Calculated properties

crystal & space group & case & functional & remark & result & observed \\
\hline
bcc Fe & Im$\bar{3}$m & (110)-oriented surface, 5.9 Å thin film & GGA-PBE & - & work function 4.64 eV & work function 5 eV (single crystal, (110) face, clean surface) \\
Ga2TeSe & - & sheet & WC & doubtful & electron affinity 4.29 eV & - \\
CdMnSe2 & R3m & (11-20) surface, 8.6 Å film & GGA-PBEsol & - & electron affinity 4.41 eV & - \\
BaSbCl & Cc & (010)-oriented surface, 5.3 Å thin film & GGA-PBE & doubtful: the cells may differ in a second way, such as a distortion that only some of them made, so their differences needn't come from the stated change & work function 3.51 eV & - \\
GaAlPSb & R3m & - & GGA-PBE & - & formation energy -0.23 eV per atom & - \\
CuCrSe2 & R3m & (11-20) surface, 5.5 Å film & r²SCAN & - & density of states within about 0.2 eV of the Fermi level 0.362 states/eV per atom; spin polarisation near the Fermi level 99.99 %; largest spin moment on one atom 3.415 μB & - \\
InN & F-43m & - & PET-MAD-S 1.6 (machine-learned potential) & - & highest zone-centre vibration of the computed cell 572.0 cm⁻¹ & - \\
tantalum niobium arsenide (TaNbAs$_{4}$) & Cm & (010)-oriented surface, 6.7 Å thin film & GGA-PBEsol & - & work function 4.60 eV & - \\
manganese iron titanium oxide (MnFeTi$_{4}$O$_{8}$) & F$\bar{4}$3m & - & GGA-PBEsol & - & net magnetic moment 0.48 μB per atom & - \\
NbSeTe & P3m1 & neutral native niobium interstitial ($\mathrm{Nb_{i}}$), 36-atom supercell & PBE+D3(BJ) & - & largest shift of a host atom 0.178 Å & - \\
w-AlN & - & (10$\bar{1}$0)-oriented surface, 8.1 Å thin film & GGA-PBEsol & - & mean distance to the nearest neighbour 1.823 Å; distance between the film's outermost nuclei 6.205 Å; shortest distance between two atoms 1.770 Å & - \\
wurtzite AlP & P63mc & (10-10) surface, 16.7 Å film & HSE06@PBE & - & ionization potential 6.11 eV & - \\
BaSr2Ti2SnO9 & P3m1 & - & MACE-MPA-0 (machine-learned potential) & doubtful: the cell and its end members may not have kept one structure & energy of mixing from BaSr2Ti3O9 and BaSr2Sn3O9 in the P-3m1 structure 1.680 meV/atom & - \\
magnesium cadmium sulfide (MgCdS$_{2}$) & R3m & sulfur-site bismuth (BiS) (next to 3 Cd and 1 Mg), sublattice concentration 1/14 & GGA-PBE & - & lattice constant a 4.132 Å; lattice constant c 20.53 Å; mean distance from the doped site to its 4 nearest neighbours 2.826 Å; change in volume per atom 3.128 % & - \\
BP & Imm2 & -1.2% biaxial strain in the (110) plane & r²SCAN & - & calculated widest gap near the Fermi level 1.270 eV; calculated gap between filled and empty levels 1.270 eV & unstrained BP (F-43m): band gap 2.0 eV (300 K) \\
zinc-blende InP & F-43m & neutral In vacancy, 32-atom cell, P-rich & GGA-PBE & - & formation energy 3.79 eV & - \\
titanium niobium boride (TiNbB$_{2}$) & Amm2 & (010)-oriented surface, 6.6 Å thin film & LDA & doubtful: it includes the strain energy of another functional's geometry & surface energy 4.06 J/m² & - \\
Al$_{2}$PAs & R3m & (11$\bar{2}$0)-oriented surface, 7.9 Å thin film & PET-OMat-S+D3(BJ) (machine-learned potential) & - & surface energy 1.03 J/m² & - \\
WMoSTe$_{3}$ & P3m1 & neutral molybdenum antisite on the sulfur site (MoS), 24-atom supercell & rev-vdW-DF2 & - & net spin moment of the cell 0.055 μB; largest spin moment on one atom 0.027 μB & - \\
beta-Sn & I41/amd & (110) surface, 8.2 Å film & GGA-PBE & - & density of states within about 0.2 eV of the Fermi level 0.640 states/eV per atom & - \\
hexagonal MoP & - & (11$\bar{2}$0)-oriented surface, 9.6 Å thin film & GGA-PBEsol & - & density of states within about 0.2 eV of the Fermi level 0.893 states/eV per atom & - \\
PbSn$_{2}$SSe$_{2}$ & P$\bar{3}$m1 & (10$\bar{1}$0)-oriented surface, 10.9 Å thin film & HSE & doubtful: the step to a band edge, which was taken from another method's bands, may not hold here & ionization potential 4.86 eV & - \\
Rh-Co compound RhCo & R$\bar{3}$m & - & AM05 & - & density of states within about 0.2 eV of the Fermi level 1.534 states/eV per atom; mean Fermi velocity 3.405 10⁵ m/s; spin polarisation near the Fermi level -25.76 %; largest spin moment on one atom 1.830 μB & - \\
InBTeF$_{4}$ & F$\bar{4}$3m & tellurium-site antimony (SbTe), sublattice concentration 1/4 & revPBE & doubtful: the average over energy may be far from the value at the Fermi level itself, and can even change the other way & density of states within about 0.4 eV of the Fermi level 0.265 states/eV per atom & - \\